RhPd5V2 (I4/mmm)
functional: vdW-DF2
DOS near E_F (about ±0.2 eV): 1.237 states/eV per atom
spin polarization near E_F: 69.82 %
maximum spin magnetic moment on a single atom: 1.179 μB

SnNaAs (P63mc)
functional: r²SCAN+D3(BJ)
ΔH_f: -0.43 eV per atom

AuZr4 (I4/mmm)
functional: r2SCAN
remark: doubtful
intraband plasma frequency ω_p (E ∥ ab): 3.493 eV

AgGaO2 (silver gallium oxide) (I-42d)
functional: SevenNet-0 (machine-learned potential)
remark: doubtful: the cell is unstable against strain in DFT
G_Hill: 15.70 GPa
isotropic Young's modulus in the Voigt–Reuss–Hill (VRH) scheme: 44.78 GPa
elastic stiffness c11: 131.1 GPa
elastic stiffness c12: 108.9 GPa
elastic stiffness c13: 89.25 GPa
elastic stiffness c33: 99.52 GPa

KAlO2 (potassium aluminate) (C2)
functional: r2SCAN
calculated smallest direct gap: 4.107 eV

ordered ScAl0.25Ga0.75 (Cm)
functional: r2SCAN
remark: without LO-TO splitting
highest phonon wavenumber at q = 0 (without LO–TO splitting): 345 cm-1

GaBP2 (P-4m2), ε_[100] = -0.8%, uniaxial
functional: HSE06
calculated smallest direct gap: 1.424 eV

Nb2TaHfC2 (P3m1), in the unit cell of TiTaNb2C2
functional: r²SCAN+rVV10
DOS near E_F (about ±0.2 eV): 0.549 states/eV per atom

AlB4N5 (I-4), at 4 gigapascals
functional: PET-OMAD-S (machine-learned potential)
isotropic average of the lattice thermal conductivity tensor at 300 K: 172.3 W/(m·K)
phonon thermal conductivity perpendicular to the c-axis at 300 K: 173.9 W/(m·K)
lattice thermal conductivity κ_L along c at 300 K: 169.3 W/(m·K)
lattice thermal conductivity (κ_xx + κ_yy + κ_zz)/3 at 300 K with one isotope per element: 184.5 W/(m·K)

KAgO (P4/nmm)
functional: TASK
m_e*: 0.53 m_0

ScLa2Si2 (Immm)
functional: PBEsol
speed of sound (longitudinal, polycrystalline): 4.888 km/s
isotropic aggregate V_S: 2.805 km/s
elastic Debye temperature θ_D: 319.0 K

CaLaLiS3 (C2/m)
functional: r2SCAN
ΔH_f: -2.18 eV per atom

SrPtP (P63/mmc)
functional: PET-OMAD-S (machine-learned potential)
lowest optical phonon frequency at Γ (imaginary shown as negative): 57.65 cm-1

Al5N2P2Sb (R3m)
functional: HSE06
remark: doubtful
DOS near E_F (about ±0.2 eV): 0.154 states/eV per atom

AuAg2SbTe4 (I-42m)
functional: PET-OMAD-S (machine-learned potential)
remark: without LO-TO splitting
highest phonon wavenumber at q = 0 (without LO–TO splitting): 162 cm-1

BiCsS2 (R3m)
functional: PBEsol+D3(BJ)
m_e*: 0.22 m_0

wurtzite-kesterite silver zinc tin sulfide, -0.75% (001) biaxial strain
functional: HSE06
remark: without LO-TO splitting
highest phonon wavenumber at q = 0 (without LO–TO splitting): 361 cm-1

InTl3K2Br6 (C2), +1.5% (001) biaxial strain, out-of-plane dimension fixed
functional: LAK
calculated bandgap energy: 2.92 eV

AlGa4AuSb6 (P3m1)
functional: HISS+SOC
cell volume per atom: 28.4 Å³ per atom

Ga3Al4Sb7 (I-4m2)
functional: r2SCAN
remark: without LO-TO splitting
highest phonon wavenumber at q = 0 (without LO–TO splitting): 340 cm-1

HgCu2BrCl2I (P1), +1.6% (001) biaxial strain
functional: DD-RSH-CAM
calculated smallest direct gap: 2.838 eV

moissanite-6H (silicon carbide), +0.5% (10-10) biaxial strain
functional: PBEsol
remark: without LO-TO splitting
highest phonon wavenumber at q = 0 (without LO–TO splitting): 923 cm-1
experimental value: unstrained SiC (3-layer polytype, F-43m): highest zone-centre phonon = 795 cm⁻¹ (Raman)

ordered Ba0.2Ca0.8O (C2/m)
functional: r2SCAN
average Ca-site bond length (6 nearest neighbors): 2.447 Å

TaS (tantalum monosulfide) (I41md)
functional: r2SCAN
resistivity–mean free path product in the basal plane: 9.132 10⁻¹⁶ Ω m²
ρ_0λ along c: 18.06 10⁻¹⁶ Ω m²

Sn4CoFe (I422)
functional: PET-OMat-S (machine-learned potential)
highest Γ-point phonon frequency of the simulation cell: 195.0 cm-1
ΔE_mix vs. I4/mcm FeSn2 and I4/mcm CoSn2: 24.67 meV per atom

BaRuIrAs2 (I-4m2)
functional: r2SCAN
resistivity ρ at 300 K: 46.5 micro-ohm cm

famatinite Cu3SbS4 (I-42m)
functional: PET-MAD-S 1.6 (machine-learned potential)
cell volume per atom: 19.4 Å³ per atom
experimental value: volume = 19.55 Å³/atom (diffraction)

Sr2OI2 (Ibam), +2% (100) biaxial strain
functional: PBEsol
lowest optical phonon frequency at Γ (imaginary shown as negative): 47.66 cm-1
⟨ε_∞⟩: 4.107
direction-averaged n(0): 2.027

LuBa2PO6 (Fm-3m), -0.8% (001) biaxial strain
functional: PBEsol
cell volume per atom: 12.3 Å³ per atom

ordered PbS0.4Se0.6 (I4/mmm), +3% (001) biaxial strain, out-of-plane dimension fixed
functional: GW (G0W0 from HSE06)
calculated smallest direct gap: 0.942 eV

Cs2Rb2OBr2 (I4/mmm)
functional: MACE-MPA-0 (machine-learned potential)
lowest optical phonon frequency at Γ (imaginary shown as negative): 24.93 cm-1

CsKMg2Sb2 (P4mm)
functional: vdW-DF2
m_e*: 0.11 m_0